CaCdGeP<sub>2</sub> (space group P6<sub>3</sub>mc), +2% uniaxial strain along [11-20], other dimensions held
functional: SevenNet-l3i5 (machine-learned potential)
remark: without LO-TO splitting
highest-frequency Γ mode without LO–TO splitting: 263 cm⁻¹

InTe-II, at 2 GPa
functional: PBEsol+D3
remark: without LO-TO splitting
highest-frequency Γ mode without LO–TO splitting: 104 cm⁻¹

ordered Cd<sub>0.5</sub>Hg<sub>0.5</sub>Te (space group P3m1), at 4 GPa
functional: PBEsol
remark: without LO-TO splitting
highest-frequency Γ mode without LO–TO splitting: 166 cm⁻¹

YGa<sub>4</sub>N<sub>5</sub> (yttrium gallium nitride) (space group Immm)
functional: MACE-MPA-0+D3(BJ) (machine-learned potential)
remark: without LO-TO splitting
highest-frequency Γ mode without LO–TO splitting: 622 cm⁻¹

ordered HgS<sub>0.5</sub>Se<sub>0.5</sub> (space group P3m1)
functional: PBE
remark: without LO-TO splitting
highest-frequency Γ mode without LO–TO splitting: 224 cm⁻¹

GeSi<sub>2</sub> (space group P-3m1), -2.4% uniaxial strain along [1-100]
functional: PET-MAD-S 1.6 (machine-learned potential)
remark: without LO-TO splitting
highest-frequency Γ mode without LO–TO splitting: 500 cm⁻¹

ordered Ga<sub>0.2</sub>Al<sub>0.8</sub>P (space group Imm2)
functional: PET-MAD-S 1.6+D3(BJ) (machine-learned potential)
remark: without LO-TO splitting
highest-frequency Γ mode without LO–TO splitting: 459 cm⁻¹

Hg₄SSeTe₂ (space group R3m, rhombohedral)
functional: MACE-MPA-0 (machine-learned potential)
remark: without LO-TO splitting
highest-frequency Γ mode without LO–TO splitting: 218 cm⁻¹

TiMnO<sub>4</sub> (titanium manganese oxide) (space group Cmmm)
functional: PET-OMat-S (machine-learned potential)
remark: without LO-TO splitting
highest-frequency Γ mode without LO–TO splitting: 740 cm⁻¹

B2 CoAl
functional: PBEsol
remark: without LO-TO splitting
highest-frequency Γ mode without LO–TO splitting: 341 cm⁻¹

BaLiTeF (space group P4/nmm)
functional: PBEsol
remark: without LO-TO splitting
highest-frequency Γ mode without LO–TO splitting: 368 cm⁻¹

hcp Cu, -0.8% biaxial strain in the (0001) plane
functional: SevenNet-0 (machine-learned potential)
remark: without LO-TO splitting
highest-frequency Γ mode without LO–TO splitting: 236 cm⁻¹

Ba2ZrTiO6 (space group P4mm), -1% uniaxial strain along [100]
functional: LDA
remark: without LO-TO splitting
highest-frequency Γ mode without LO–TO splitting: 788 cm⁻¹

CoIrNi2Si4 (space group Pm)
functional: SevenNet-l3i5 (machine-learned potential)
remark: without LO-TO splitting
highest-frequency Γ mode without LO–TO splitting: 399 cm⁻¹

CuAu-ordered GaAs<sub>0.5</sub>Sb<sub>0.5</sub> (space group P-4m2)
functional: MACE-MPA-0 (machine-learned potential)
remark: without LO-TO splitting
highest-frequency Γ mode without LO–TO splitting: 226 cm⁻¹

ordered In<sub>0.25</sub>Al<sub>0.75</sub> (space group Cmmm)
functional: PET-OMat-S (machine-learned potential)
remark: doubtful: it relaxed to a cell whose proportions differ from the given one's by over 8%; without LO-TO splitting
highest-frequency Γ mode without LO–TO splitting: 245 cm⁻¹

GeSiO4 (space group P-421m), on the lattice of SnSiO4
functional: PBE
remark: without LO-TO splitting
highest-frequency Γ mode without LO–TO splitting: 699 cm⁻¹

LiPbAs (lithium lead arsenide) (space group P4<sub>2</sub>/mmc)
functional: r2SCAN
remark: without LO-TO splitting
highest-frequency Γ mode without LO–TO splitting: 530 cm⁻¹

AlB2-type YB<sub>2</sub>, -3% uniaxial strain along [11-20]
functional: LDA
remark: without LO-TO splitting
highest-frequency Γ mode without LO–TO splitting: 698 cm⁻¹

ordered W<sub>0.5</sub>Mo<sub>0.5</sub>O<sub>3</sub> (space group P4mm), at 1.5 GPa
functional: SevenNet-0 (machine-learned potential)
remark: without LO-TO splitting
highest-frequency Γ mode without LO–TO splitting: 932 cm⁻¹

L10 AuCu (space group P4/mmm), -0.5% biaxial strain in the (001) plane
functional: PET-OMat-S (machine-learned potential)
remark: without LO-TO splitting
highest-frequency Γ mode without LO–TO splitting: 188 cm⁻¹

GeSiN<sub>2</sub>O (space group P2<sub>1</sub>), +0.75% biaxial strain in the (010) plane
functional: PBEsol
remark: without LO-TO splitting
highest-frequency Γ mode without LO–TO splitting: 981 cm⁻¹

Pb<sub>4</sub>SSe<sub>2</sub>Te (space group R3m)
functional: GFN1-xTB (tight binding)
remark: without LO-TO splitting
highest-frequency Γ mode without LO–TO splitting: 269 cm⁻¹

MoZrSe4 (space group P-6m2), +2% biaxial strain in the (0001) plane
functional: rev-vdW-DF2
remark: without LO-TO splitting
highest-frequency Γ mode without LO–TO splitting: 293 cm⁻¹

FeCoW2O8 (space group P2)
functional: MACE-MPA-0 (machine-learned potential)
remark: without LO-TO splitting
highest-frequency Γ mode without LO–TO splitting: 820 cm⁻¹

NiSi3P4 (space group I-42m), at 6 GPa
functional: PBE
remark: without LO-TO splitting
highest-frequency Γ mode without LO–TO splitting: 519 cm⁻¹

Pt2PdSi (space group P21/m)
functional: PET-OMat-S (machine-learned potential)
remark: without LO-TO splitting
highest-frequency Γ mode without LO–TO splitting: 383 cm⁻¹

GeSi<sub>5</sub> (space group I-4m2)
functional: PET-MAD-S 1.6 (machine-learned potential)
remark: without LO-TO splitting
highest-frequency Γ mode without LO–TO splitting: 498 cm⁻¹

Pt<sub>7</sub>Au intermetallic (space group Fm-3m)
functional: PET-OMat-S (machine-learned potential)
remark: without LO-TO splitting
highest-frequency Γ mode without LO–TO splitting: 187 cm⁻¹

Ge<sub>5</sub>Si (space group P3m1), +0.75% biaxial strain in the (11-20) plane
functional: PBE
remark: without LO-TO splitting
highest-frequency Γ mode without LO–TO splitting: 375 cm⁻¹

RuCu (space group Cmmm)
functional: PET-OMat-S (machine-learned potential)
remark: without LO-TO splitting
highest-frequency Γ mode without LO–TO splitting: 242 cm⁻¹

HgTe (space group F-43m), at 3 GPa
functional: Stillinger-Weber (force field)
remark: without LO-TO splitting
highest-frequency Γ mode without LO–TO splitting: 181 cm⁻¹
experiment: HgTe (zinc blende, F-43m): highest zone-centre phonon 116 cm⁻¹ (film, 1.5 K, resonant Raman scattering)